crystal & space group & case & observed & method & remark & theoretical bandgap [eV] \\
\hline
ordered Zr₀.₅Ti₀.₅NbSi₂ & #25 & - & - & DFT-PBEsol & - & 0.00 \\
ordered AgTa₀.₅Nb₀.₅O₃ & #146 & +1% (0001) biaxial strain & - & DFT-PBE & - & 1.75 \\
LaNbO₄ & #115 & - & LaNbO4 (monoclinic fergusonite, C2/c): band gap 4.35 eV (powder, UV-vis diffuse reflectance) & DFT-HSE06 & - & 2.76 \\
YGaAl2N4 & P-42m & on the lattice of ScGaAl2N4 & - & DFT-PBEsol & - & 2.13 \\
AlNbO4 & P-4m2 & - & - & HSE06@PBE & - & 4.32 \\
Li2MnO2 & Immm & - & - & DFT-r2SCAN & not the ground state; doubtful: the gap is so narrow that the bands may be crossed or inverted & 0.10 \\
MgO₂ & #205 & +1% (110) biaxial strain & MgO2 (Pa-3): optical gap 4.41 eV (nanostructure, UV-Vis absorption) & DFT-PBE & - & 4.11 \\
tetragonal ZrO₂ & - & applied [001]–[100] shear of +3% & unstrained ZrO2 (tetragonal, P42/nmc): band gap 5.8 eV & DFT-r2SCAN & - & 4.56 \\